First-principles data

## Y6As2SbBi3 (C2/m), -1.5% uniaxial strain along [100]
r2SCAN results
cell length a: 18.65 angstrom
unit-cell parameter b: 4.336 angstrom
lattice parameter c: 8.708 angstrom
ρ: 6.931 g/cm3
nearest-neighbor distance averaged over all atoms: 2.976 angstrom
d_min(As–first shell): 2.907 angstrom

## monoclinic Al1 Ga2 In1 N2 P2 (P2, No. 3), -2% axial strain in the [010] direction
r2SCAN results
cell length a: 5.127 angstrom
unit-cell parameter b: 4.943 angstrom
lattice parameter c: 5.140 angstrom
ρ: 4.734 g/cm3
nearest-neighbor distance averaged over all atoms: 2.101 angstrom
d_min(P–first shell): 2.290 angstrom

## tetragonal Ce1 Cu2 Si2 (I4/mmm, No. 139)
PBEsol results
cell length a: 4.032 angstrom
lattice parameter c: 9.702 angstrom
ρ: 6.809 g/cm3
nearest-neighbor distance averaged over all atoms: 2.507 angstrom
lab value: a = 4.092, c = 9.91 Å (198 K, diffraction)

## trigonal Co3 Cu1 Ti2 (P3m1, No. 156), under 4.5 GPa
PBEsol results
cell length a: 2.561 angstrom
lattice parameter c: 12.48 angstrom
ρ: 7.868 g/cm3
nearest-neighbor distance averaged over all atoms: 2.476 angstrom
mean Ti-site bond distance (CN = 12): 2.584 angstrom

## orthorhombic O6 Pb2 Ti1 Zr1 (Pmm2, No. 25), under biaxial strain of -0.75% in the (001) plane
PBEsol results
cell length a: 3.982 angstrom
unit-cell parameter b: 7.881 angstrom
lattice parameter c: 4.319 angstrom
ρ: 7.958 g/cm3
nearest-neighbor distance averaged over all atoms: 2.032 angstrom
d_min(Zr–first shell): 1.964 angstrom

## orthorhombic S4 Se4 Ta1 W3 (Imm2, No. 44), under biaxial strain of -0.8% in the (010) plane
r²SCAN+D3(BJ) results
cell length a: 3.247 angstrom
unit-cell parameter b: 25.48 angstrom
lattice parameter c: 5.618 angstrom
ρ: 8.408 g/cm3
nearest-neighbor distance averaged over all atoms: 2.451 angstrom
d_min(S–first shell): 2.403 angstrom

## BaAl2ZrO6 (P21/c)
r2SCAN results
cell length a: 5.518 angstrom
unit-cell parameter b: 5.199 angstrom
lattice parameter c: 10.54 angstrom
ρ: 4.600 g/cm3
nearest-neighbor distance averaged over all atoms: 1.869 angstrom
conventional-cell β: 115.4 degrees

## orthorhombic Co3 Nb1 Ti2 (Amm2, No. 38), under 5 GPa
PBEsol results
cell length a: 4.225 angstrom
unit-cell parameter b: 2.651 angstrom
lattice parameter c: 13.84 angstrom
ρ: 7.829 g/cm3
nearest-neighbor distance averaged over all atoms: 2.469 angstrom
d_min(Ti–first shell): 2.394 angstrom

## ScOF (Pmmn)
HSE06+D3 results
cell length a: 3.305 angstrom
unit-cell parameter b: 3.919 angstrom
lattice parameter c: 5.540 angstrom
ρ: 3.700 g/cm3
nearest-neighbor distance averaged over all atoms: 2.067 angstrom

## hexagonal Se1 V1 (P63/mmc, No. 194), under biaxial strain of -1% in the (0001) plane
r2SCAN results
remark: not the ground state
cell length a: 3.751 angstrom
lattice parameter c: 6.248 angstrom
ρ: 5.667 g/cm3
nearest-neighbor distance averaged over all atoms: 2.670 angstrom
d_min(V–first shell): 2.670 angstrom
longest center-to-vertex distance in the V coordination polyhedron: 3.124 angstrom
lab value: unstrained Se1 V1 (NiAs type, P63/mmc): a = 3.58, c = 5.977 Å

## orthorhombic Al1 Ge1 O5 Y1 (Pbam, No. 55)
r2SCAN results
cell length a: 7.247 angstrom
unit-cell parameter b: 8.336 angstrom
lattice parameter c: 5.614 angstrom
ρ: 5.259 g/cm3
nearest-neighbor distance averaged over all atoms: 1.890 angstrom
d_min(Ge–first shell): 1.758 angstrom

## orthorhombic Nb11 Ta1 (Immm, No. 71), under biaxial strain of -0.5% in the (010) plane
r2SCAN results
cell length a: 4.638 angstrom
unit-cell parameter b: 9.447 angstrom
lattice parameter c: 9.821 angstrom
ρ: 9.284 g/cm3
nearest-neighbor distance averaged over all atoms: 2.836 angstrom
d_min(Nb–first shell): 2.828 angstrom